Computed values

| Compound | Symmetry | System | Theory | Remark | Result | lab value |
|---|---|---|---|---|---|---|
| orthorhombic Fe2MnGd2 | Immm | at 2.5 GPa | PBEsol+SOC | - | magnetic moment 2.60 μ_B/atom | - |
| rhombohedral IrTi3Hf2 | R-3m | - | SCAN+rVV10 | - | formation energy -0.52 eV/atom | - |
| monoclinic Pb3Sr2BaSeS5 | Cm | - | r2SCAN meta-GGA | - | formation energy -1.55 eV/atom | - |
| monoclinic MgCaSrS3 | C2/c | on the lattice of SrCaMgSe3 | PET-OMat-S (machine-learned potential) | - | lowest q = 0 optical phonon frequency ν_opt (minus sign if imaginary) -143.8 cm⁻¹ | - |
| tetragonal NiFe2Mn | I4/mmm | - | r2SCAN meta-GGA | doubtful: it relaxed to a cell whose proportions differ from the given one's by over 8% | V/N 12.1 A^3/atom | - |
| monoclinic Sr5SeS3Te | Cm | - | PET-MAD-S 1.6 (machine-learned potential) | - | G_VRH 30.13 GPa; modulus of elasticity (Hill average) 74.29 GPa; ω_max(Γ) of the simulation cell 229.4 cm⁻¹; mixing energy relative to Sr5Se4Te and Sr5S4Te in the I4/m structure 3.687 meV atom⁻¹; Poisson's ratio (Voigt–Reuss–Hill average) 0.233; longitudinal wave velocity of the polycrystalline aggregate 4.604 km/s | - |
| orthorhombic silica | Ibam | -1.2% biaxial strain in the (010) plane | r2SCAN meta-GGA | - | E(ε) − E(0) 1.139 meV atom⁻¹; mean biaxial stress (tension positive) -1.201 GPa | - |
| trigonal VWTiC3 | P3m1 | - | WC | - | DOS within ~0.2 eV of EF 0.480 states/eV per atom | - |
| trigonal scandium oxysulfide | P-3m1 | - | GGA-PBEsol | - | V/N 13.3 A^3/atom | Sc2O2S (P63/mmc): volume = 13.43 Å³/atom (diffraction) |
| Hf3PdAg2 | P4/mmm | - | TM | - | DOS within ~0.2 eV of EF 1.156 states/eV per atom | - |
| orthorhombic BiAgNa2 | Cmcm | - | GGA-PBEsol | - | formation energy -0.26 eV/atom | - |
| hexagonal silicon carbide | P-6m2 | +0.5% uniaxial strain along [11-20] | DFT-LDA | - | V/N 13.2 A^3/atom | unstrained SiC (R3m): volume = 10.33 Å³/atom (diffraction) |
| rhombohedral TlK2AsBr6 | R3 | - | GGA-PBEsol | - | V/N 35.0 A^3/atom | - |
| BaSrAu2Si4P6 | Pm | - | r²SCAN+D3(BJ) | - | electron band mass 0.61 m₀ | - |
| tetragonal YMg2Si2 | P4/mmm | -0.8% biaxial strain in the (001) plane | HSEsol | - | lowest q = 0 optical phonon frequency ν_opt (minus sign if imaginary) 156.3 cm⁻¹ | - |
| BaSr2Al3Sn3H3 | R3 | - | GGA-PBEsol | - | hole conductivity effective mass (directional harmonic mean) 0.677 m₀; G_VRH 33.49 GPa; modulus of elasticity (Hill average) 79.95 GPa; C11 116.5 GPa; C12 31.04 GPa | - |
| tetragonal SnNi5Sb | P4/mmm | - | r2SCAN meta-GGA | - | V/N 13.9 A^3/atom | - |
| 4H-ZnS | P63mc | - | r2SCAN meta-GGA | - | length of lattice vector a 3.808 angstrom; length of lattice vector c 12.47 angstrom; D_calc 4.133 g/cm3; mean nearest-neighbor separation 2.333 angstrom; shortest S nearest-neighbour distance 2.333 angstrom; largest S–ligand distance in the first coordination shell 2.338 angstrom | a = 3.81, c = 12.45 Å (4H); ZnS (phase not stated): density = 4.05 g/cm³ |
| trigonal Al2CaC2 | P-3m1 | at 4 GPa | r2SCAN meta-GGA | - | calculated Eg 1.12 eV | - |
| tetragonal Al3Ru2 | I4/mmm | -4.5% biaxial strain in the (110) plane | PET-MAD-S 1.6 (machine-learned potential) | - | V/N 12.7 A^3/atom | - |
| rhombohedral Y2MgTe4 | R-3m | - | BEEF-vdW | - | V/N 34.1 A^3/atom | - |
| WNbFe | Imma | - | GGA-PBEsol | without LO-TO splitting | highest phonon wavenumber at q = 0 (without LO–TO splitting) 371 cm⁻¹ | - |
| trigonal dicesium hexachloroplutonate | P-3m1 | +2.4% biaxial strain in the (11-20) plane | PET-OMat-S (machine-learned potential) | - | lowest q = 0 optical phonon frequency ν_opt (minus sign if imaginary) 22.14 cm⁻¹ | - |
| orthorhombic HfCd2O4 | Cmmm | - | r2SCAN meta-GGA | doubtful | hole conductivity effective mass (directional harmonic mean) 1.790 m₀ | - |